Computed values

Al2Ga3ScP6 in P3m1 was studied in PET-MAD-S 1.6+D3(BJ) (machine-learned potential), where its volume equals 21.0 Å³ per atom.

MnGe2 in I4/mcm was studied in DFT (PBE), where its magnetic moment equals 0.52 μB per atom.

HfPdSi in Pnma (at 15 GPa) was studied in DFT (PBE), where its volume equals 15.1 Å³ per atom. When HfPdSi (Pnma) at ambient pressure is measured, the volume is 16.05 Å³/atom (diffraction).

wurtzite indium bismuthide was studied in DFT (PBE), where its volume equals 40.2 Å³ per atom. As measured, InBi (P4/nmm) has a volume of 29.88 Å³/atom (diffraction).

SnTiPb2O6 in Pmm2 (-1% biaxial strain in the (001) plane) was studied in B3LYP, where its calculated smallest direct gap equals 3.407 eV.

Within PET-MAD-S 1.6 (machine-learned potential), PtMgSr3O6 in R-3c (-1.6% uniaxial strain along [1-100]) is found to have a volume of 13.4 Å³ per atom. In experiments on unstrained PtMgSr3O6 (R-3c), the volume is 13.56 Å³/atom (293 K, diffraction).

Within PET-OMat-S (machine-learned potential), Al9CdCoMo in P-6m2 is found to have a formation energy of -0.08 eV per atom.

Within PET-OMat-S (machine-learned potential), Zn2BaB2 in I4/mmm is found to have a volume of 17.4 Å³ per atom.

BiAsTe2 in P3m1 was studied in rev-vdW-DF2, where its calculated band gap equals 0.00 eV.

Within DFT (PBEsol), Ruddlesden–Popper TiLaKO4 (-1% biaxial strain in the (001) plane) is found to have a volume of 13.9 Å³ per atom. As measured, unstrained TiLaKO4 (P4/nmm) has a volume of 14.20 Å³/atom (298 K, diffraction).

TaZrSr2O6 in P4/mmm was studied in DFT (PBEsol), where its volume equals 13.6 Å³ per atom.

3R-copper aluminum oxide (-2.4% biaxial strain in the (0001) plane) was studied in DFT (PBE), where its static dielectric constant equals 9.6. When unstrained CuAlO2 (R-3m) is measured, the static permittivity is 9.3 (single crystal, in the basal plane, infrared reflectance and fringe fit).

Within DFT (PBE), Ni (nickel) (no spin) (remark: doubtful) is found to have a density of states within about 0.4 eV of the Fermi level of 2.061 states/eV per atom.

Within DFT (PBE), SiO2 (silica) in P6222 (+2% biaxial strain in the (11-20) plane, other dimensions held) is found to have a calculated smallest direct gap of 5.373 eV. When unstrained SiO2 (P42/mnm) is measured, the optical gap is 8.75 eV (single crystal, 290 K, optical absorption threshold).

ZnCd2STe2 in Imm2 (+1% biaxial strain in the (001) plane) was studied in PBE+D3, where its volume equals 29.6 Å³ per atom.

Within DFT-LDA, Ni4Fe2GeSi in P4/mmm (-1% biaxial strain in the (001) plane) is found to have a density of states within about 0.2 eV of the Fermi level of 1.134 states/eV per atom, a spin polarisation near the Fermi level of -57.51 %, a largest spin moment on one atom of 2.036 μB, an energy relative to the unstrained cell of 1.273 meV/atom and a mean in-plane stress, positive in tension of -2.564 GPa.